Calculated properties

1. rock salt AsSc: DFT-PBEsol volume 19.8 Å³/atom; vs measured: volume 20.39 Å³/atom (diffraction)
2. orthorhombic CdO3Sn(001), 11.1 Å film: DFT-PBE ionization energy 6.61 eV
3. Ge2W [I4/mmm, tetragonal], neutral Ge vacancy, 27-atom cell, W-rich: r²SCAN+rVV10 (remark: doubtful: it includes the strain energy of another functional's geometry) E_f 1.49 eV
4. ordered Cd0.5Hg0.5Se0.25Te0.75 [P3m1, trigonal]: PET-OMat-S (machine-learned potential) lowest zone-center optical phonon frequency (negative if imaginary) 20.20 cm^-1
5. alpha-Zr [P63/mmc], (10-11) surface, 4.9 Å film: DFT-PBE (remark: doubtful: the cells may differ in a second way, such as a distortion that only some of them made, so their differences needn't come from the stated change) γ_surf 1.42 J/m2; vs measured: Zr (α (hcp), P63/mmc): mean surface energy 1.9 J/m²
6. As2Cu2Sr [I4/mmm, tetragonal]: DFT-PBEsol volume 18.5 Å³/atom
7. δ-NW [P-6m2, hexagonal]: DFT-PBEsol unit cell dimension a 2.840 Å, c 2.884 Å; vs measured: a = 2.893, c = 2.826 Å (simple hexagonal, 298 K)
8. O6Sn5Zn [Pmm2, orthorhombic], nanosheet, 1 layer: vdW-DF (remark: doubtful) ionization energy 4.96 eV
9. GeS, substitutional Sb impurity at the Ge site in a sheet, 25% Sb: DFT-PBE (remark: doubtful) workfunction 3.90 eV
10. MoN2V [P6_3/mmc, hexagonal]: DFT (r2SCAN) D(E) averaged from about 0.2 eV below to about 0.2 eV above EF 0.274 states/eV per atom
11. Ge2Si3Sn(010) [Imm2, orthorhombic], 8.1 Å film, hydrogen-capped: DFT-PBE electron affinity χ 3.32 eV
12. W2CrMoO12 [Imm2]: LAK (remark: doubtful: it includes the strain energy of another functional's geometry) mixing enthalpy with respect to Imma WMoO6 and Imma WCrO6 4.446 meV/atom